{"compound": "CsRbIn2I4", "space_group": "#5", "method": "PET-OMat-S (machine-learned potential)", "atomic volume [Å3/atom]": 52}
{"compound": "Ta2NbC2N", "space_group": "#8", "method": "SevenNet-l3i5 (machine-learned potential)", "atomic volume [Å3/atom]": 12}
{"compound": "InSn", "space_group": "P4/mmm", "system": "at 4 GPa", "method": "optB88-vdW", "atomic volume [Å3/atom]": 27}
{"compound": "Lu2AsBi", "space_group": "#166", "method": "optB86b-vdW", "atomic volume [Å3/atom]": 26}
{"compound": "MoSTe", "space_group": "#160", "system": "(0001) plane strained biaxially by +2%", "method": "r²SCAN+rVV10", "atomic volume [Å3/atom]": 22}
{"compound": "stannite-type Ag2ZnGeS4", "method": "MACE-MPA-0 (machine-learned potential)", "atomic volume [Å3/atom]": 22}
{"compound": "Al5P2As2Bi", "space_group": "#160", "system": "(0001) plane strained biaxially by -0.5%", "method": "GFN1-xTB (tight binding)", "atomic volume [Å3/atom]": 24}
{"compound": "ScSbSeTe2", "space_group": "#12", "method": "HSE06+D3(BJ)", "atomic volume [Å3/atom]": 28}
{"compound": "Sn3Pb3S2Se4", "space_group": "#5", "method": "PET-OMat-S (machine-learned potential)", "atomic volume [Å3/atom]": 28}
{"compound": "Sn2CdS2Se", "space_group": "#156", "method": "DFT-LDA", "atomic volume [Å3/atom]": 23}
{"compound": "RbHS", "space_group": "Cmcm", "method": "PET-OMat-S (machine-learned potential)", "atomic volume [Å3/atom]": 27}
{"compound": "SrLaSbS", "space_group": "#160", "method": "r2SCAN meta-GGA", "atomic volume [Å3/atom]": 32}
{"compound": "Tl2YbCl4", "space_group": "#139", "method": "r2SCAN meta-GGA", "atomic volume [Å3/atom]": 32}
{"compound": "TaPt", "space_group": "P4/mmm", "method": "DFT-LDA", "atomic volume [Å3/atom]": 16}
{"compound": "CoIrAg", "space_group": "#107", "method": "PET-OMat-S (machine-learned potential)", "atomic volume [Å3/atom]": 14}
{"compound": "SrCaAuSb", "space_group": "#119", "method": "PET-OMAD-S (machine-learned potential)", "atomic volume [Å3/atom]": 27}
{"compound": "ordered Mg0.75Cd0.125Zn0.125", "space_group": "#139", "method": "r2SCAN meta-GGA", "atomic volume [Å3/atom]": 21}
{"compound": "TiS2", "space_group": "P21/c", "method": "DFT-LDA", "atomic volume [Å3/atom]": 17, "observed": "TiS2 (C2/m): volume = 39.12 Å³/atom (diffraction)"}
{"compound": "TiNbIn", "space_group": "I4mm", "method": "HSE06 hybrid DFT", "atomic volume [Å3/atom]": 19}
{"compound": "Rb2TiCl4Br2", "space_group": "#139", "system": "(001) plane strained biaxially by +0.8%", "method": "r²SCAN+rVV10", "atomic volume [Å3/atom]": 28}
{"compound": "SrHfF6", "space_group": "#225", "system": "R-3 starting geometry", "method": "DFT (PBEsol)", "atomic volume [Å3/atom]": 21, "observed": "SrHfF6 (P21/c): volume = 15.94 Å³/atom (293 K, diffraction)"}
{"compound": "Sn7S5Se2", "space_group": "#166", "method": "PET-OMAD-S (machine-learned potential)", "atomic volume [Å3/atom]": 24}
{"compound": "HfNbV4", "space_group": "#216", "method": "HSE06 hybrid DFT", "atomic volume [Å3/atom]": 15}
{"compound": "CuPN2", "space_group": "I-42d", "system": "-1.2% uniaxial strain along [001]", "method": "DFT (PBEsol)", "atomic volume [Å3/atom]": 9}